Simulation summary

Compound, Symmetry, Method, Result, lab value
LiCuIn2S4, I-4, "r²SCAN, fully quasi-harmonic", direction-averaged CLTE at 300 K (full QHA with r2SCAN) 9.5 ppm/K, -
Ca3LuPd4, Im-3m, r2SCAN meta-GGA, direction-averaged CLTE at 300 K (full QHA with r2SCAN) 20.6 ppm/K; proportion of the expansion from positive-γ modes canceled by negative-γ modes at 300 K in r²SCAN 0.0 %, -
Mo4Ni3Al5B4, Pmmm, r2SCAN meta-GGA, "direction-averaged CLTE at 300 K (full QHA with r2SCAN) 8.8 ppm/K; absolute ratio of negative- to positive-Grüneisen mode contributions to thermal expansion at 300 K, calculated with r²SCAN 0.0 %", -
CaZnSbH, P4/nmm, r2SCAN meta-GGA, "direction-averaged CLTE at 300 K (full QHA with r2SCAN) 21.3 ppm/K; adiabatic temperature change with pressure dT_ad/dP (300 K, r2SCAN) 10.1 K/GPa", -
skutterudite NiP3, -, r2SCAN meta-GGA, "direction-averaged CLTE at 300 K (full QHA with r2SCAN) 8.5 ppm/K; absolute ratio of negative- to positive-Grüneisen mode contributions to thermal expansion at 300 K, calculated with r²SCAN 0.0 %", -
GdF3, P63/m, r2SCAN meta-GGA, "direction-averaged CLTE at 300 K (full QHA with r2SCAN) 13.3 ppm/K; absolute ratio of negative- to positive-Grüneisen mode contributions to thermal expansion at 300 K, calculated with r²SCAN 0.0 %", -
Fe5Co4Si3, P3m1, r2SCAN meta-GGA, "direction-averaged CLTE at 300 K (full QHA with r2SCAN) 9.7 ppm/K; absolute ratio of negative- to positive-Grüneisen mode contributions to thermal expansion at 300 K, calculated with r²SCAN 0.0 %", -
BaTb2MgO5, Immm, r2SCAN meta-GGA, "direction-averaged CLTE at 300 K (full QHA with r2SCAN) 13.1 ppm/K; absolute ratio of negative- to positive-Grüneisen mode contributions to thermal expansion at 300 K, calculated with r²SCAN 0.0 %", -
monoclinic Eu2SiO4, -, r2SCAN meta-GGA, "direction-averaged CLTE at 300 K (full QHA with r2SCAN) 10.8 ppm/K; absolute ratio of negative- to positive-Grüneisen mode contributions to thermal expansion at 300 K, calculated with r²SCAN 0.0 %", -
NaLi2Br3, P-3m1, "r²SCAN, fully quasi-harmonic", direction-averaged CLTE at 300 K (full QHA with r2SCAN) 90.8 ppm/K, -
WAlB MAB phase, -, r2SCAN meta-GGA, "direction-averaged CLTE at 300 K (full QHA with r2SCAN) 6.7 ppm/K; absolute ratio of negative- to positive-Grüneisen mode contributions to thermal expansion at 300 K, calculated with r²SCAN 0.0 %", -
monoclinic NiP2, -, r2SCAN meta-GGA, "direction-averaged CLTE at 300 K (full QHA with r2SCAN) 4.1 ppm/K; absolute ratio of negative- to positive-Grüneisen mode contributions to thermal expansion at 300 K, calculated with r²SCAN 13 %", -
KCuTe, P63/mmc, r²SCAN+rVV10, "direction-averaged CLTE at 300 K (full QHA with r2SCAN) 23.3 ppm/K; absolute ratio of negative- to positive-Grüneisen mode contributions to thermal expansion at 300 K, calculated with r²SCAN 1 %; (∂T/∂P)_S at 300 K (r2SCAN+vdW) 12.9 K/GPa", -
Ti2BN, Cmcm, "r²SCAN, fully quasi-harmonic", direction-averaged CLTE at 300 K (full QHA with r2SCAN) 6.2 ppm/K, -
MoP, P-6m2, r2SCAN meta-GGA, direction-averaged CLTE at 300 K (full QHA with r2SCAN) 5.7 ppm/K; proportion of the expansion from positive-γ modes canceled by negative-γ modes at 300 K in r²SCAN 0.0 %, -
2H-LiNbS2, -, "r²SCAN, fully quasi-harmonic", direction-averaged CLTE at 300 K (full QHA with r2SCAN) 13.4 ppm/K, -
Ca2LaSbO6, Pc, r2SCAN meta-GGA, "direction-averaged CLTE at 300 K (full QHA with r2SCAN) 8.8 ppm/K; absolute ratio of negative- to positive-Grüneisen mode contributions to thermal expansion at 300 K, calculated with r²SCAN 0.0 %", -
CaAgAs, Pnma, r2SCAN meta-GGA, direction-averaged CLTE at 300 K (full QHA with r2SCAN) 20.7 ppm/K; proportion of the expansion from positive-γ modes canceled by negative-γ modes at 300 K in r²SCAN 0.0 %, -
HoMnO3, Pnma, r2SCAN meta-GGA, "direction-averaged CLTE at 300 K (full QHA with r2SCAN) 8.9 ppm/K; absolute ratio of negative- to positive-Grüneisen mode contributions to thermal expansion at 300 K, calculated with r²SCAN 0.0 %", -
Sn3Si, F-43m, r2SCAN meta-GGA, "direction-averaged CLTE at 300 K (full QHA with r2SCAN) 6.1 ppm/K; absolute ratio of negative- to positive-Grüneisen mode contributions to thermal expansion at 300 K, calculated with r²SCAN 17 %; thermal pressure coefficient αK_T in the Dulong–Petit limit from r2SCAN 0.94 MPa/K", -
B-V2O5, C2/c, r2SCAN meta-GGA, "direction-averaged CLTE at 300 K (full QHA with r2SCAN) 8.8 ppm/K; absolute ratio of negative- to positive-Grüneisen mode contributions to thermal expansion at 300 K, calculated with r²SCAN 0.0 %; mean linear CTE mismatch with 17 × 10⁻⁶/K at 300 K (r2SCAN) 8.7 ppm/K", "V2O5 (Pmmn): linear thermal expansion coefficient = 17.2 10⁻⁶/K (303 to 902 K, X-ray powder diffraction)"
zinc-blende ZnS, F-43m, r2SCAN meta-GGA, direction-averaged CLTE at 300 K (full QHA with r2SCAN) 7.4 ppm/K; proportion of the expansion from positive-γ modes canceled by negative-γ modes at 300 K in r²SCAN 10 %, linear thermal expansion coefficient = 7 10⁻⁶/K (zincblende)
Ba2MgSi2O7, C2/c, r2SCAN meta-GGA, "direction-averaged CLTE at 300 K (full QHA with r2SCAN) 9.9 ppm/K; absolute ratio of negative- to positive-Grüneisen mode contributions to thermal expansion at 300 K, calculated with r²SCAN 0.0 %", "linear thermal expansion coefficient = 10.3 10⁻⁶/K (303 to 1273 K, high-temperature X-ray powder diffraction)"
AlTaO4, C2/m, r2SCAN meta-GGA, direction-averaged CLTE at 300 K (full QHA with r2SCAN) 3.4 ppm/K; proportion of the expansion from positive-γ modes canceled by negative-γ modes at 300 K in r²SCAN 12 %, -